Calculated properties

Crystal & Symmetry & System & Method & Remark & Result & experiment \\
\hline
ordered Si$_{0.5}$Ge$_{2.5}$N$_4$ & I$\bar{4}$, #82 & - & GGA-PBE & - & mean electron effective mass 0.25 m_e & - \\
PbSi5C5Sn & Cm & - & GGA-PBEsol & - & mean distance from the Pb site to its 4 nearest neighbours 2.506 Å & - \\
hexagonal BN & - & +5.4% [1$\bar{1}$00]/[11$\bar{2}$0] shear strain & LDA & - & calculated band gap 3.35 eV & unstrained BN (hexagonal layered, P63/mmc): band gap = 6.08 eV (two-photon excitation spectroscopy) \\
SnSe & - & sheet, -1% biaxial strain in its plane & PET-OMat-S (machine-learned potential) & - & energy relative to the unstrained cell 1.631 meV/atom; mean in-plane stress, positive in tension -0.577 N/m & - \\
AlGaAs2 & P-4m2 & -0.8% biaxial strain in the (001) plane & PET-OMat-S (machine-learned potential) & - & energy relative to the unstrained cell 1.005 meV/atom; mean in-plane stress, positive in tension -0.857 GPa & - \\
Hf$_2$ZrCN$_2$ & Imm2, #44 & - & GGA-PBEsol & - & formation energy -1.70 eV/atom & - \\
PbBr$_2$ & - & two-dimensional crystal, biaxial strain ε$_∥$ = +1.2% & BLYP & - & ionization energy 6.72 eV & - \\
Ga6N2As3Sb & P3m1 & - & LAK & - & volume 20.7 Å³/atom & - \\
Nd$_2$PdO$_4$ & I4/mmm, #139 & - & r²SCAN & doubtful: it includes the strain energy of another functional's geometry & formation energy -2.48 eV/atom & - \\
CSi$_7$ & Cm, #8 & - & PBE+SOC & - & calculated band gap 0.00 eV & - \\
SiO$_2$ & Pna2$_1$, #33 & - & GGA-PBE & - & formation energy -2.81 eV/atom & SiO2 (trigonal, P3121): formation enthalpy = -910.86 kJ/mol (298 K) \\
gamma-Si$_3$N$_4$ & - & - & LDA & - & calculated band gap 3.17 eV & band gap = 4.8 eV (cubic spinel, powder, soft X-ray absorption and emission spectroscopy) \\
beta′-AgZn & Pm$\bar{3}$m, #221 & -2.25% (001) biaxial strain & r²SCAN & - & volume 15.5 Å³/atom & unstrained AgZn (Pm-3m): volume = 15.72 Å³/atom (diffraction) \\
CsCl-type MgPd & - & - & GGA-PBEsol & - & formation energy -0.70 eV/atom & - \\
Al$_4$Hf$_3$C$_6$ & R$\bar{3}$m, #166 & -2.25% (0001) biaxial strain & GGA-PBEsol & - & density of states within about 0.4 eV of the Fermi level 0.139 states/eV per atom; energy relative to the unstrained cell 19.57 meV/atom; mean in-plane stress, positive in tension -12.26 GPa & - \\
ordered CdSe$_{0.2}$Te$_{0.8}$ & I$\bar{4}$, #82 & +4.5% uniaxial strain parallel to [110] & GGA-PBEsol & - & lattice constant c 6.224 Å; density 5.805 g/cm³; mean distance to the nearest neighbour 2.729 Å; shortest distance from Te to its first shell of neighbours 2.798 Å; longest distance from Te to its first shell of neighbours 2.823 Å; mean transverse strain -1.655 % & - \\
RuNiPt$_2$ & P4/mmm, #123 & - & GGA-PBEsol & - & volume 13.5 Å³/atom & - \\
Ca$_3$SiGe$_5$ & R3, #146 & -2.4% (0001) biaxial strain & PBE+D3(BJ) & - & volume 22.1 Å³/atom & - \\
ZrS$_2$ & - & two-dimensional crystal, biaxial strain ε$_∥$ = +0.75% & LDA & - & electron affinity 5.50 eV & - \\
CsCu$_2$Br$_3$ & Cmcm, #63 & - & GGA-PBE & - & density 4.414 g/cm³; mean distance to the nearest neighbour 2.698 Å; lattice constant a 9.864 Å; lattice constant b 13.26 Å; lattice constant c 5.748 Å; mean distance from the Br site to its first shell of neighbours 2.514 Å & a = 9.871, b = 12.348, c = 5.813 Å (diffraction, on the paper's own axes) \\
Cs$_2$ZrBr$_3$I$_3$ & R3m, #160 & +1% (0001) biaxial strain & r²SCAN & - & hole mass (harmonic mean over directions) 0.861 m_e; energy relative to the unstrained cell 0.431 meV/atom; mean in-plane stress, positive in tension 0.195 GPa & - \\
SrTl & Pm-3m & on the lattice of SrHg & r²SCAN & - & density of states within about 0.2 eV of the Fermi level 0.495 states/eV per atom; mean Fermi velocity 8.813 10⁵ m/s & - \\
Sc$_4$Al$_3$N$_7$ & R3m, #160 & - & MACE-MPA-0 (machine-learned potential) & - & bulk modulus 220 GPa & - \\
ordered Cd$_{0.75}$Zn$_{0.25}$Te & Cm, #8 & - & GLLB-SC & - & mean electron effective mass 0.09 m_e & - \\